Calculated properties

Crystal & Symmetry & Case & experiment & Theory & Remark & Result \\
\hline
ordered Si$_{1.5}$Ge$_{0.5}$C$_3$ & Cm, no. 8 & biaxially strained by -1.5% in the (100) plane & - & HSE06 hybrid DFT & - & computed direct band gap 2.051 eV; E$_{strain}$ 7.558 meV/atom; average in-plane stress (tensile positive) -8.263 GPa \\
ScAgSSe & R3m & - & - & HSE06 hybrid DFT & - & computed band gap 2.00 eV \\
Hg2SiGeP4 & I-4 & - & - & DFT (PBEsol) & doubtful & one-third of the trace of the high-frequency dielectric tensor 15.51; long-wavelength index of refraction (isotropic average) 3.939 \\
Ba$_2$AlNbO$_6$ & Fm$\bar{3}$m, no. 225 & +2.4% [111] uniaxial strain, lateral dimensions fixed & - & r2SCAN meta-GGA & - & E$_{strain}$ 7.793 meV/atom; σ (uniaxial, tension positive) 8.018 GPa \\
ordered Cd$_{0.5}$Zn$_{0.5}$S$_{0.75}$Se$_{0.25}$ & Cmm2, no. 35 & uniaxially strained by +1.2% along [010] & - & DFT (PBEsol) & without LO-TO splitting & maximum zone-center phonon frequency (no LO-TO splitting) 292 cm^-1 \\
Pb$_4$GeSe$_3$Te$_2$ & R3m, no. 160 & - & - & GFN1-xTB (tight binding) & - & mean atomic volume 27.0 A^3/atom \\
Cs2Ga2BiAsO & Cm & - & - & SevenNet-l3i5 (machine-learned potential) & - & formation enthalpy -0.69 eV/atom \\
KLaTi2O6 & C2/m & -1% uniaxial strain along [010] & - & HSE06 hybrid DFT & - & computed direct band gap 5.140 eV \\
MoRu$_2$Ni & P$\bar{6}$m2, no. 187 & pressurized to 6 GPa & - & MS1 & - & DOS within ~0.2 eV of E$_F$ 1.175 states/eV per atom; average v$_F$ 3.374 10⁵ m/s \\
Sr$_2$Ru$_2$NiIrAs$_4$ & C222, no. 21 & - & - & r2SCAN meta-GGA & - & longest Ru–neighbour distance in the first coordination sphere 2.413 Å \\
alpha-BiB3O6 & C2 & - & - & r2SCAN meta-GGA & - & Debye temperature from elastic constants 373.8 K \\
CaPb$_2$TeO$_6$ & C2/m, no. 12 & - & - & PET-OMat-S (machine-learned potential) & - & lowest Γ-point phonon frequency excluding acoustic modes (imaginary reported as negative) 15.10 cm^-1 \\
Cu$_3$Ni$_3$Sn$_2$ & Fmmm, no. 69 & biaxially strained by -3% in the (100) plane & - & r2SCAN meta-GGA & - & a-axis length 7.584 Å; b-axis length 7.268 Å; length of lattice vector c 7.477 Å; crystal density 9.736 g/cc; mean nearest-neighbor separation 2.607 Å; minimum first-shell distance around Cu 2.607 Å \\
BaAgCuSi & R3m, no. 160 & - & - & WC & - & DOS within ~0.2 eV of E$_F$ 0.427 states/eV per atom; average v$_F$ 5.795 10⁵ m/s \\
ordered In$_{0.25}$Ga$_{0.75}$As$_{0.5}$P$_{0.5}$ & Amm2, no. 38 & - & - & DFT (PBEsol) & - & mean atomic volume 22.7 A^3/atom \\
Sn$_3$SSe$_2$ & C2/c, no. 15 & - & - & HSE06 hybrid DFT & - & formation enthalpy -0.37 eV/atom \\
VNbP2 & Pmc21 & - & - & DFT (PBEsol) & - & Debye temperature from elastic constants 599.5 K \\
ordered Ga$_{0.5}$Al$_{0.5}$Te$_{0.5}$S$_{0.5}$ & P3m1, no. 156 & - & - & HSE06+D3(BJ) & - & computed band gap 1.63 eV \\
Ag4CuGaAs & P4/mmm & - & - & HISS+SOC & doubtful: it relaxed to a cell whose proportions differ from the given one's by over 8% & mean atomic volume 17.7 A^3/atom \\
Sn$_2$Nb$_2$O$_7$ & C2/m, no. 12 & - & - & MACE-MPA-0 (machine-learned potential) & - & formation enthalpy -2.21 eV/atom \\
Nb$_2$CSi & Pmm2, no. 25 & - & - & WC & - & formation enthalpy -0.23 eV/atom \\
α-Zn$_2$V$_2$O$_7$ & - & biaxially strained by +3% in the (001) plane & Zn2V2O7 (C2/c): a = 7.434, b = 8.325, c = 10.095 Å (powder X-ray diffraction, on the paper's own axes) & r2SCAN meta-GGA & - & a-axis length 7.691 Å; b-axis length 8.512 Å; length of lattice vector c 9.939 Å; crystal density 3.823 g/cc; mean nearest-neighbor separation 1.746 Å; minimum first-shell distance around O 1.662 Å \\
ScGa$_2$Al$_3$ & P$\bar{4}$m2, no. 115 & - & - & HISS & - & lowest Γ-point phonon frequency excluding acoustic modes (imaginary reported as negative) 79.11 cm^-1 \\
LiO & P$\bar{6}$m2, no. 187 & - & LiO (P63/mmc): volume = 8.37 Å³/atom (diffraction) & MACE-MPA-0+D3(BJ) (machine-learned potential) & - & mean atomic volume 8.4 A^3/atom \\
ordered Ca$_2$Sb$_{0.5}$As$_{0.5}$ & P4/mmm, no. 123 & - & - & PET-OMat-S (machine-learned potential) & - & modulus of rigidity (Hill average) 22.83 GPa; polycrystalline Young's modulus (Hill) 56.57 GPa; elastic stiffness c11 63.96 GPa; elastic stiffness c12 30.03 GPa; elastic stiffness c13 14.75 GPa; elastic stiffness c33 78.21 GPa \\
Cs2LaBiTe4 & P2/m & - & - & DFT (PBEsol) & doubtful & electron effective mass m* 0.26 mₑ \\
MnFe2Ge3 & Cmmm & - & - & HSE06 hybrid DFT & - & computed band gap 0.00 eV \\
HfPt$_2$Te$_6$ & R$\bar{3}$, no. 148 & - & - & rVV10 & - & bulk modulus K 34 GPa \\
VAu$_2$ & Cmcm, no. 63 & - & - & rev-vdW-DF2 & - & DOS within ~0.4 eV of E$_F$ 0.962 states/eV per atom; largest atomic spin magnetic moment 1.810 μB \\
EuSb2O4I & P4/mmm & - & - & MACE-MPA-0 (machine-learned potential) & - & lowest Γ-point phonon frequency excluding acoustic modes (imaginary reported as negative) 49.15 cm^-1 \\
Al$_4$PN$_3$ & P$\bar{4}$3m, no. 215 & - & - & PET-MAD-S 1.6 (machine-learned potential) & - & polycrystalline P-wave velocity 10.10 km s⁻¹; transverse sound velocity v$_t$ of the polycrystalline aggregate 5.826 km s⁻¹; Debye temperature from elastic constants 827.5 K \\
CdGa$_4$P$_4$S & R3m, no. 160 & - & - & r2SCAN+D3(BJ)-ATM & - & one-third of the trace of the high-frequency dielectric tensor 8.624; long-wavelength index of refraction (isotropic average) 2.937 \\